Calculations on Na<sub>5</sub>CuO<sub>2</sub>Te in P4/mmm (shear strain of +2.4% between the [100] and [001] directions) with PBEsol yield a conduction-band effective mass of 0.47 mₑ.
Calculations on Ni<sub>4</sub>BiSn<sub>2</sub>Sb in I4/mmm with HSE06 yield an average volume per atom of 18.1 Å^3/atom.
Calculations on GeP2O6F2 in P-3 with mBEEF yield a hole effective mass (harmonic mean over directions) of 3.146 mₑ.
With WC, we obtain for MgZrN<sub>2</sub> in I4<sub>1</sub>/amd a conduction-band effective mass of 0.25 mₑ.
Calculations on AlVNb<sub>2</sub>O<sub>8</sub> in Cm (treated as non-magnetic) with PBEsol yield an energy relative to the ferromagnetically initialized configuration of 406.2 meV per V atom.
Calculations on Pb<sub>3</sub>MoO<sub>6</sub> in C2/m (biaxially strained by -3% in the (001) plane) with PET-MAD-S 1.6 (machine-learned potential) yield an elastic strain energy of 11.97 meV atom⁻¹ and a mean biaxial stress (tension positive) of -4.317 GPa.
With PBEsol, we obtain for Cs2La2SSe3 in P3m1 a C13 of 22.16 GPa, a C33 of 60.33 GPa, a C44 of 19.14 GPa, a Hill-averaged Poisson ratio of 0.273, a longitudinal sound speed in the polycrystalline material of 3.506 km s⁻¹ and a v<sub>t</sub> (polycrystal) of 1.960 km s⁻¹.
With PBEsol, we obtain for LiZr<sub>3</sub>O<sub>6</sub> in Cm an average volume per atom of 12.4 Å^3/atom.
Calculations on Ti<sub>3</sub>CoNi<sub>2</sub>Si<sub>3</sub> in P3m1 with MACE-MPA-0 (machine-learned potential) yield a C44 of 36.47 GPa, a Hill-averaged Poisson ratio of 0.375, a longitudinal sound speed in the polycrystalline material of 5.915 km s⁻¹, a v<sub>t</sub> (polycrystal) of 2.643 km s⁻¹ and a θ<sub>D</sub> from the mean sound velocity of 362.6 K.
With PBEsol, we obtain for RbY<sub>2</sub>TlSe<sub>4</sub> in P-6m2 (biaxially strained by -1% in the (11-20) plane) an average volume per atom of 28.3 Å^3/atom.
As measured, unstrained La2Fe2O3S2 (body-centred tetragonal layered oxychalcogenide, I4/mmm) has a = 4.044, c = 17.895 Å (300 K, neutron powder diffraction). With r²SCAN, we obtain for La2Fe2O3S2 in I4/mmm (+2.4% uniaxial strain along [110]) a unit-cell edge length a of 4.061 angstrom, a ρ<sub>calc</sub> of 5.669 g/cm³, an avg. NN distance r<sub>NN</sub> of 2.312 angstrom, a minimum first-shell distance around O of 2.031 angstrom and a distance from oxygen to the furthest atom in its first coordination sphere of 2.373 angstrom.
Calculations on Hf2OsIn in P4/mmm with PET-OMat-S (machine-learned potential) yield an average volume per atom of 19.9 Å^3/atom.
With PBEsol, we obtain for NiRuCu<sub>3</sub> in Imm2 a DOS within ~0.2 eV of E<sub>F</sub> of 0.920 states/eV per atom.
With r²SCAN, we obtain for RhNiPt<sub>2</sub>Al<sub>4</sub> in Imm2 a unit-cell parameter b of 5.963 angstrom, a ρ<sub>calc</sub> of 10.15 g/cm³, an avg. NN distance r<sub>NN</sub> of 2.567 angstrom, a minimum first-shell distance around Al of 2.533 angstrom and a distance from aluminum to the furthest atom in its first coordination sphere of 3.134 angstrom.
Calculations on KCuH3 in I4/mmm with PET-OMat-S (machine-learned potential) yield a C11 of 46.39 GPa, a C12 of -6.63 GPa, a C13 of 13.53 GPa, a C33 of 33.07 GPa and a C44 of 24.82 GPa.
Calculations on BaAu<sub>2</sub>HfSe<sub>4</sub> in I222 with PBEsol (remark: doubtful) yield an ε<sub>s</sub> of 15.2.
Calculations on SnInO<sub>4</sub> in I-4m2 with MACE-MPA-0 (machine-learned potential) (remark: without LO-TO splitting) yield a highest optical phonon frequency at Γ of 555 cm^-1.
With LDA, we obtain for CrNi3 in Pmmm (+0.5% biaxial strain in the (001) plane) a magnetization M of 0.00 μB per atom.
With HSE06, we obtain for Cd<sub>2</sub>InVAs<sub>4</sub> in I-4 an average volume per atom of 26.3 Å^3/atom.
With r²SCAN, we obtain for HfV<sub>4</sub>C<sub>5</sub> in R-3m a DOS within ~0.2 eV of E<sub>F</sub> of 0.344 states/eV per atom.
With PBEsol, we obtain for Ni<sub>4</sub>ZnGaN<sub>2</sub> in P-6m2 a heat of formation of 0.11 eV per atom.
Measurements on C10H12O8 (P-1) at ambient pressure find a volume of 9.75 Å³/atom (110 K, diffraction). Calculations on C<sub>10</sub>H<sub>12</sub>O<sub>8</sub> in P-1 (at a pressure of 2 GPa) with rVV10 yield an average volume per atom of 8.5 Å^3/atom.
Calculations on C<sub>38</sub>H<sub>40</sub>Cl<sub>6</sub>N<sub>6</sub>O<sub>2</sub>S<sub>2</sub> in P-1 with LDA (remark: doubtful: the cell isn't fully relaxed) yield a computed bandgap energy of 0.54 eV.
With SCAN, we obtain for BaAu2HfS4 in I222 (remark: doubtful: it includes the strain energy of another functional's geometry) a heat of formation of -1.31 eV per atom.
Calculations on ScPtNiGa in P63mc with WC yield a DOS within ~0.2 eV of E<sub>F</sub> of 0.658 states/eV per atom.
Experiment gives Ge (Fd-3m) a volume of 22.64 Å³/atom (298 K, diffraction). Calculations on α-Ge with Tersoff (force field) yield an average volume per atom of 22.6 Å^3/atom.
With PET-OMat-S (machine-learned potential), we obtain for Sr5CaAl4 in P4/mmm a lowest q = 0 optical phonon frequency ν<sub>opt</sub> (minus sign if imaginary) of 37.90 cm^-1.
Experiment gives unstrained CdS (Fm-3m) a = 5.464 Å (powder). Experiment gives unstrained CdS (greenockite, P63mc) a density of 4.8261 g/cm³ (X-ray). With HSE06, we obtain for rock-salt CdS (biaxially strained by +3.6% in the (111) plane) a unit-cell edge length a of 5.536 angstrom, a ρ<sub>calc</sub> of 5.672 g/cm³, an avg. NN distance r<sub>NN</sub> of 2.768 angstrom, a minimum first-shell distance around S of 2.768 angstrom, a distance from sulfur to the furthest atom in its first coordination sphere of 2.768 angstrom and a strain component in the direction normal to (111) of -3.096 %.
Calculations on In2IBr in C2/m with r²SCAN-L (remark: doubtful: it includes the strain energy of another functional's geometry) yield a heat of formation of -0.67 eV per atom.
Calculations on SnGe4S3Te2 in R3m (+2.4% biaxial strain in the (0001) plane) with TPSS yield a conduction-band effective mass of 0.33 mₑ.
In the lab, unstrained MgTe (P63mc) shows a volume of 33.00 Å³/atom (diffraction). With r²SCAN, we obtain for NiAs-type MgTe (biaxially strained by +3% in the (0001) plane) an average volume per atom of 27.4 Å^3/atom.
With HSE06+D3, we obtain for C14H14N4O6 in P-1 (+2.4% uniaxial strain along [010]) a distance from oxygen to the furthest atom in its first coordination sphere of 1.268 angstrom and an average transverse strain of -0.951 %.